Computed values

Q: What does DFT (LDA) give for GaBP2 [R3m]?
A: The lowest zone-center optical phonon frequency (negative if imaginary) is 127.7 cm-1.

Q: What does MACE-MPA-0 (machine-learned potential) give for Hf3Nb3C5 [Cm] (-2% (100) biaxial strain)?
A: The volume is 12.6 Å^3/atom.

Q: What does rev-vdW-DF2 give for SnGe3Se2Te2 [Pm] (-1.5% biaxial strain in (001), no Poisson relaxation)?
A: The mean distance to the closest neighbouring atom is 2.705 Å, the shortest Sn–neighbor distance in the first coordination shell is 2.771 Å and the longest Sn bond length in the first coordination shell is 2.824 Å.

Q: What does PBEsol+D3 give for In6P3As2Sb [P1]?
A: The volume is 27.6 Å^3/atom.

Task: estimate the hybrid DFT (HSE06) result for Ba2ZrTiO6 [Fm-3m].
Answer: theoretical Eg 3.86 eV
In experiments on Ba2ZrTiO6 (alloy, Pm-3m), the band gap is 3.3 eV (diffuse reflectance).

Q: What does DFT (r2SCAN) give for AlGaB2N4 [Amm2]?
A: The volume is 8.2 Å^3/atom.

Task: estimate the DFT (r2SCAN) result for CuAl4 [Ccce] (at 10 GPa).
Answer: DOS within ~0.2 eV of EF 0.277 states/eV per atom

Task: estimate the AM05 result for InScGaAlO6 [R3] (remark: doubtful: it includes the strain energy of another functional's geometry).
Answer: ΔHf -2.48 eV per atom

Task: estimate the DFT (PBE) result for WN [P6_3mc].
Answer: lowest zone-center optical phonon frequency (negative if imaginary) 86.95 cm-1

Task: estimate the DFT (PBE) result for Pd2BiAs [P-6m2] (at the lattice parameters of Pd2BiSb).
Answer: mean distance to the closest neighbouring atom 2.777 Å and mean bond length between the As site and its 6 nearest neighbours 2.792 Å

Task: estimate the DFT (PBE) result for ordered Ge0.25Si0.75 [P-4m2] (+3.6% (100) biaxial strain).
Answer: lowest zone-center optical phonon frequency (negative if imaginary) 131.1 cm-1

Q: What does PET-OMat-S (machine-learned potential) give for MnNi3Al2 [P4/mmm]?
A: The lowest zone-center optical phonon frequency (negative if imaginary) is 137.6 cm-1.